DFT results

AM05 predicts that Ba2NiMoSe6 (space group Fm-3m) (remark: doubtful: it includes the strain energy of another functional's geometry) has a formation energy of -0.8 eV/atom.
LDA gives Mn5FeGe2 (space group Amm2) (+3% shear strain between [100] and [010]) a density of states within about 0.2 eV of the Fermi level of 0.838 states/eV per atom, a spin polarisation near the Fermi level of 23.07 %, a largest spin moment on one atom of 1.725 μB, an energy relative to the unstrained cell of 2.447 meV/atom and a shear stress of 2.313 GPa.
MACE-MPA-0 (machine-learned potential) predicts that Zr2Ni2In (space group P4/mbm) has a volume of 17 Å³/atom.
PBE0 predicts that Cs2SrV4O12 (space group P4/mmm) has a calculated band gap of 4.9 eV.
LDA gives ordered PbZr0.5Hf0.5O3 (space group P4mm) (remark: doubtful: it includes the strain energy of another functional's geometry) a formation energy of -2.9 eV/atom.
revPBE+U predicts that tetragonal BaTiO3 (space group P4mm) (remark: without LO-TO splitting) has a highest zone-center phonon of 558 cm-1. As measured, BaTiO3 (P4mm) has a highest zone-centre phonon of 515 cm⁻¹ (single crystal, Raman).
HSE06@PBE predicts that ordered Na1.5Li0.5ZnS2 (space group Imm2) has a calculated smallest direct gap of 2.624 eV.
LDA predicts that Mg2CdWO6 (space group Imm2) has a volume of 14 Å³/atom.
r²SCAN gives ordered Cd0.75Hg0.25S0.25Te0.75 (space group Ima2) (remark: doubtful: it includes the strain energy of another functional's geometry) an energy relative to the R3m order of 0.394 meV/atom.
HSE06@PBE gives ordered Tl3Si0.5Ge0.5F7 (space group Cmmm) a calculated smallest direct gap of 4.664 eV.
PET-OMat-S (machine-learned potential) gives PtMg2 (space group Fm-3m) a volume of 21 Å³/atom.
PBE+D3(BJ) gives ordered In0.75Ga0.25Te0.5Se0.5 (space group P3m1) (+1% uniaxial strain along [1-100]) a mean transverse strain of -0.245 %.
PBEsol predicts that a sheet of GeSb2Te4 (-0.75% biaxial strain in its plane) has an energy relative to the unstrained cell of 0.974 meV/atom and a mean in-plane stress, positive in tension of -0.919 N/m.
mBJ gives Sc3In3AlN7 (space group Cm) (+1% biaxial strain in the (001) plane) a hole mass (harmonic mean over directions) of 0.880 m_e.
r²SCAN predicts that HfZr2Nb2N5 (space group R3m) (+1% uniaxial strain along [0001]) has a lattice constant a of 3.176 Å, a lattice constant c of 39.34 Å, a density of 8.941 g/cm³, a mean distance to the nearest neighbour of 2.240 Å, a shortest distance from Zr to its first shell of neighbours of 2.258 Å and a longest distance from Zr to its first shell of neighbours of 2.311 Å.
WC gives ordered CdSe0.5Te0.5 (space group P3m1) (remark: doubtful: the gap is so narrow that the bands may be crossed or inverted) a calculated band gap of 0.1 eV.